PBEsol gives Ti3HfO8 [Cmmm] (biaxial ε_∥ = +3%, (100) plane) an average volume per atom of 11 Å³/atom.
PBE0 gives SnSiO4 [P2] a theoretical E_g of 5.3 eV.
PET-MAD-S 1.6 (machine-learned potential) gives CdSrLi2Sb2 [Pmc2_1] a G_Hill of 18.12 GPa, a Young's modulus (Voigt–Reuss–Hill average) of 44.31 GPa, a polycrystalline Poisson's ratio ν (Hill average) of 0.223, a longitudinal sound speed in the polycrystalline material of 3.256 km s⁻¹, a transverse elastic wave velocity in the polycrystal of 1.945 km s⁻¹ and an elastic Debye temperature θ_D of 215.2 K.
In experiments on Sn (Fd-3m), the C11 is 69 GPa (semiconducting form), the C12 is 29.3 GPa (gray tin, 300 K) and the C44 is 36.2 GPa (inelastic neutron scattering). In experiments on Sn (I41/amd), the shear modulus is 18 GPa (cast) and the Young's modulus is 50 GPa (293 K, annealed). rev-vdW-DF2 gives alpha-tin [Fd-3m] a density of states within about 0.2 eV of the Fermi energy of 0.087 states/eV per atom, a G_Hill of 20.03 GPa, a Young's modulus (Voigt–Reuss–Hill average) of 51.10 GPa, an elastic stiffness coefficient c11 of 56.38 GPa, an elastic stiffness coefficient c12 of 28.82 GPa and an elastic stiffness coefficient c44 of 25.73 GPa.